[G0W0 from HSE06] Ag₃CuS₂ in I4₁/amd, r2SCAN-optimized structure: calculated direct band gap = 1.16 eV [experiment: optical gap = 1.05 eV (jalpaite, I41/amd, optical reflectance)]
[HSE06] cotunnite (lead dichloride), structure from r2SCAN with the rVV10 vdW correction: calculated direct band gap = 4.97 eV [experiment: band gap = 4.86 eV (probably a direct gap, at an unstated temperature, from optical spectra, on microcrystals embedded in NaCl)]
[GLLB-SC] rhombohedral bismuth iodide in R3̄, structure from r2SCAN with the rVV10 vdW correction: calculated direct band gap = 3.90 eV [experiment: smallest direct gap = 1.96 eV (single crystal, spectroscopic ellipsometry)]
[r²SCANh] rhombohedral caesium germanium chloride in R3m, structure from r2SCAN with the rVV10 vdW correction: calculated direct band gap = 2.51 eV
[mTASK] rock-salt AgBr in Fm-3m, on the r2SCAN structure: calculated direct band gap = 4.58 eV [experiment: AgBr (phase not stated): smallest direct gap = 4.44 eV (4.2 K, exciton peak plus binding energy, optical absorption)]
[HSE06] 1T-SnSe2 in P-3m1: calculated direct band gap = 1.86 eV [experiment: smallest direct gap = 1.62 eV (CdI2 type, single crystal, 300 K, forbidden direct transitions, optical absorption edge)]
[PBE0] alpha-strontium metasilicate in C2/c: calculated direct band gap = 7.22 eV
[HISS] P-phase sodium niobium oxide, r2SCAN-optimized structure: calculated direct band gap = 4.60 eV [experiment: smallest direct gap = 4.45 eV (295 K, spectroscopic ellipsometry)]
[vdW-DF3-opt2] K₃SmGa₃B₁₂S₁₂I in P6₃22 (remark: 4f levels left out): calculated direct band gap = 2.48 eV [experiment: optical gap = 2.35 eV (diffuse reflectance)]
[r2SCAN] pyrochlore yttrium dititanate in Fd3̄m: calculated direct band gap = 3.31 eV
[optB86b-vdW] trititanic acid in C2/m: calculated direct band gap = 3.16 eV [experiment: Ti3O5(OH)2 (layered trititanate, C2/m): band gap = 3.65 eV (nanostructure, UV-vis diffuse reflectance)]
[CAM-B3LYP] CdSb-type zinc monoarsenide, r2SCAN-optimized structure: calculated direct band gap = 3.66 eV
[mTASK] chalcopyrite copper gallium selenide, r2SCAN-optimized structure: calculated direct band gap = 1.11 eV [experiment: band gap = 1.68 eV (bulk)]
[TASK] Fe2Mo3O8 in P63mc, on the r2SCAN+U structure: calculated direct band gap = 0.20 eV [experiment: band gap = 1.0 eV (polar hexagonal A2Mo3O8 (kamiokite type), single crystal, optical transmittance)]
[LC-ωPBE] BaAl₄Se₇ in Pc, structure from r2SCAN with the rVV10 vdW correction: calculated direct band gap = 8.09 eV
[r²SCAN0] InBr in Cmcm: calculated direct band gap = 2.84 eV [experiment: smallest direct gap = 2.33 eV (2 K, polarised reflection)]
[HSE06+D3] cotunnite-type tin(II) chloride in Pnma: calculated direct band gap = 4.17 eV [experiment: band gap = 3.9 eV (300 K, diffuse reflectance)]
[r²SCAN0] Ruddlesden-Popper Ba₃Zr₂S₇ in P4₂/mnm, structure from r2SCAN with the rVV10 vdW correction: calculated direct band gap = 2.54 eV [experiment: band gap = 1.28 eV (single crystal, 295 K, photoluminescence peak)]
[BLYP] KBiSe2 in R-3m: calculated direct band gap = 1.36 eV [experiment: KBiSe2 (alloy, Fm-3m): band gap = 0.84 eV (diffuse reflectance)]
[r²SCANh] Ba₃Gd₂P₄S₁₆ in Pbcn: calculated direct band gap = 3.40 eV
[LC-ωPBE] Ba4Ge3S9Cl2 in P63, on the r2SCAN+rVV10 structure: calculated direct band gap = 8.94 eV [experiment: band gap = 2.91 eV (hexagonal)]
[PBE+D3] green phase Er-211 (remark: 4f levels left out): calculated direct band gap = 0.85 eV
[PBEsol] orthorhombic silicon(IV) sulfide in Ibam: calculated direct band gap = 2.96 eV
[MS2] bismuth oxide iodate in Pca2₁: calculated direct band gap = 2.83 eV